DFT results

r2SCAN+rVV10 run on P42/mnm CrO2(100) on P63mc CdSe(10-10) finished: shortest distance across = 2.31 Å, interface dipole = 0.497 eV
r2SCAN+rVV10 run on Ni2Ge(001)/Sr2GeSe4(010) finished: shortest distance across = 2.22 Å, interface dipole = 1.56 eV
r2SCAN+rVV10 with HSE06 band edges run on WSe2(0001) covered by KI(110) finished: valence offset (film less substrate) = -0.917 eV, conduction offset (film less substrate) = 2.38 eV
HSE06+SOC run on AlAs0.125Sb0.875/AlAs0.875Sb0.125 on AlAs0.5Sb0.5(110) finished: electron barrier from the first layer into the second = 0.0692 eV, hole barrier from the first layer into the second = 0.623 eV, calculated first layer's gap = 0.936 eV, calculated second layer's gap = 1.63 eV
HSE06+SOC run on AlAs/Ge heterojunction, coherently strained to (110)-oriented GaAs0.5P0.5 (remark: this method failed a lab check: barrier for electrons) finished: electron barrier from the first layer into the second = 0.132 eV [measured: the interface of Ge with AlAs: conduction band offset = 0.55 eV (AlAs's edge is the higher, 300 K)]
r2SCAN+rVV10 run on YSi(010)/Cu(111) finished: work of separation = 2.36 J/m², shortest distance across = 2.51 Å, contact potential = -2.52 eV
r²SCAN run on In3Hf on amorphous ZrO2 (remark: a learned potential made the glass) finished: work function of the parted electrode = 3.90 eV, unrelaxed work of separation = 1.11 J/m²
r2SCAN+rVV10 run on Ba2CaWO6(001)/Ge(100) finished: work of separation = 1.20 J/m², shortest distance across = 1.90 Å, interface dipole = -3.19 eV
r2SCAN+rVV10 run on P63/mmc Ti3AlC2(0001) on Pna21 ZnGeN2(120), fit 2 (remark: this method failed a lab check: work of separation) finished: work of separation = 4.09 J/m²
HSE06+SOC run on Ga0.375Al0.625N/Ga0.25Al0.75N heterojunction, coherently strained to (10−10)-oriented AlN (remark: this method failed a lab check: barrier for holes) finished: hole barrier from the first layer into the second = 0.129 eV
r2SCAN+rVV10 with HSE06 band edges run on Cs2Se3(010) covered by CaS(100) finished: valence offset (film less substrate) = -0.687 eV, conduction offset (film less substrate) = 1.07 eV
r2SCAN+rVV10 run on LiH(100)/Ge(100) finished: work of separation = 0.793 J/m², shortest distance across = 1.87 Å, interface dipole = -2.25 eV
r2SCAN+rVV10 run on CaFI on Mo0.25W0.75Te2 finished: binding energy = 12.5 meV/Å², spacing = 3.90 Å, interface dipole = -0.0997 eV
r2SCAN+rVV10 with HSE06 band edges run on Cd(0001) on top of zabuyelite-structured Li2CO3(001) finished: electron barrier = 3.56 eV
r²SCAN run on hexagonal Zr5GaSn3 (P6_3/mcm) finished: volume = 21.4 Å³/atom [measured: volume = 21.21 Å³/atom (diffraction)]
r2SCAN+rVV10 run on Ti2N(210)/cubic ZnS(110) (remark: this method failed a lab check: work of separation) finished: work of separation = 2.24 J/m²
r2SCAN+rVV10 run on V2AlC(10-10)/TiO2(110) [P4_2/mnm] (remark: this method failed a lab check: work of separation) finished: work of separation = 1.29 J/m²
r2SCAN+rVV10 run on PrN(100)/SnO2(100) finished: work of separation = 1.02 J/m², shortest distance across = 2.44 Å, interface dipole = -2.80 eV
r2SCAN+rVV10 with HSE06 band edges run on AgCu2PS4(110) covered by ScAlN2(100) [wurtzite (11-20)] finished: valence offset (film less substrate) = 0.116 eV, conduction offset (film less substrate) = 1.83 eV
r²SCAN run on orthorhombic Mg2VN3 (Cmc2_1) finished: formation energy = -1.16 eV/atom
r2SCAN+rVV10 run on Nb3Te4(10-10)/PrAlO3(11-20), lattice match 2 finished: shortest distance across = 1.92 Å, interface dipole = 0.120 eV
r2SCAN+rVV10 with HSE06 band edges run on Cc Cu2GeSe3(010) on P4mm BaTiO3(110) finished: valence offset (film less substrate) = 3.06 eV, conduction offset (film less substrate) = 0.255 eV
r2SCAN+rVV10 run on Pm-3m HfRu(110) on P-62m Pd2Ge(10-10) finished: work of separation = 3.69 J/m², shortest distance across = 2.51 Å, contact potential = -0.0773 eV
r2SCAN+rVV10 with HSE06 band edges run on Ni2Si(100) on Li3Sb(100) (remark: this method failed a lab check: a barrier's change between two metals on one substrate) finished: electron barrier = 1.00 eV, hole barrier = 0.0259 eV
r2SCAN+rVV10 run on Rb2PtC2(10-10)/MgS(100) finished: work of separation = 0.195 J/m², shortest distance across = 3.66 Å, interface dipole = -0.370 eV
r2SCAN+rVV10 with HSE06 band edges run on SrO(100) covered by AlInAs2(001) [zincblende (100)] finished: valence offset (film less substrate) = 2.36 eV, conduction offset (film less substrate) = -1.02 eV
r2SCAN+rVV10 run on YCu5(0001)/cubic CdS(111)B, lattice match 2 finished: shortest distance across = 2.32 Å, interface dipole = -0.812 eV
r2SCAN+rVV10 run on Pd(100)/HfPdSn(100) (remark: this method failed a lab check: work of separation) finished: work of separation = 3.79 J/m²
r2SCAN+rVV10 run on Fe3Si(111)/ZrCl2(0001) finished: shortest distance across = 2.64 Å, interface dipole = 0.412 eV
r2SCAN+rVV10 with HSE06 band edges run on YCuO2(11-20) covered by CuSbS2(001) finished: valence offset (film less substrate) = 0.957 eV, conduction offset (film less substrate) = -1.33 eV
r2SCAN+rVV10 run on Au(111) on top of fluorite-structured CaF2(111) (remark: this method failed a lab check: a work of adhesion's change between two substrates) finished: work of separation = 0.420 J/m², work of adhesion (at most twice the metal's surface energy) = 0.422 J/m², contact angle = 131 degrees
r2SCAN+rVV10 run on InGaSb2(100) [zincblende (110)]/GdScO3(100) finished: work of separation = 0.587 J/m², shortest distance across = 2.20 Å, interface dipole = 0.717 eV